DFT results

1. Cu4O3 in Fddd: r²SCAN+rVV10//rev-vdW-DF2 (remark: open d shells are described poorly without a U; only collinear orders in a small cell were searched) net magnetic moment per formula unit 0.00 μB, largest atomic moment 0.57 μB [observed: Cu4O3 (I41/amd): ordered moment 0.46 μB (for Cu, on Cu²⁺, the only magnetic site, by neutron diffraction, on a natural single crystal)]
2. gas-phase reaction ZrCl4 → ZrCl3 + Cl: ωB97M(2)//PBE0-D3(BJ) (remark: not checked against measurements) bond dissociation enthalpy at 298 K 473.0 kJ/mol